Simulation summary

PET-OMAD-S (machine-learned potential) predicts that Cd3SSeTe (space group Cm) has an E_form of -0.51 eV per atom. PBEsol predicts that InAgOTe (space group P3m1) has a crystal density of 6.876 g cm⁻³, an average nearest-neighbor distance of 2.356 Å, a unit-cell edge length a of 3.705 Å, a c-axis lattice parameter of 7.441 Å and an In-site bond length averaged over the 3 nearest neighbours of 2.195 Å. PBE gives rock salt zinc oxide (-1% biaxial strain in the (111) plane) a volume per atom of 10.1 Å³/atom. When unstrained ZnO (P63mc) is measured, the volume is 11.90 Å³/atom (298 K, diffraction). r²SCAN predicts that TiPbY₂O₆ (space group R32, No. 155) (remark: doubtful: it includes the strain energy of another functional's geometry) has an E_form of -2.94 eV per atom. r²SCAN gives ordered Ba₀.₅Sr₀.₅SnSe₃ (space group Imm2, No. 44) an E_form of -1.07 eV per atom. rSCAN predicts that Ta₅Zr₂TiSi₄ (space group Cmm2, No. 35) (-2% uniaxial strain along [010]) has a N(E) within ~0.4 eV of EF of 0.551 states/eV per atom. LAK predicts that BiScO₃ (bismuth scandate) (space group Pm3̄m, No. 221) (remark: doubtful: it includes the strain energy of another functional's geometry) has an E_form of -2.26 eV per atom. SevenNet-0 (machine-learned potential) gives MnFe2CoB2 (space group Cm) (-0.8% biaxial strain in the (001) plane) a strain energy of 1.211 meV atom⁻¹ and a mean in-plane normal stress in the tension-positive convention of -2.756 GPa. PBE predicts that cubic perovskite strontium stannate has a frequency of the lowest Γ-point optical mode (negative values denote imaginary frequencies) of 54.71 cm-1 and an average electronic part of the relative permittivity of 4.423. r²SCAN predicts that a two-dimensional (2D) nanosheet of PtSnS₂Se₂ has a unit-cell edge length a of 3.690 Å, a lattice parameter b of 6.369 Å, an average nearest-neighbor distance of 2.475 Å and a distance between the outermost atomic planes of 2.901 Å. PBEsol predicts that CaC2-type lutetium dicarbide (space group I4/mmm, No. 139) (remark: without LO-TO splitting) has an ω_max(Γ) of 1624 cm-1. MACE-MPA-0 (machine-learned potential) predicts that RuTiCa₂O₆ (space group P4/mmm, No. 123) has a frequency of the lowest Γ-point optical mode (negative values denote imaginary frequencies) of -193.7 cm-1.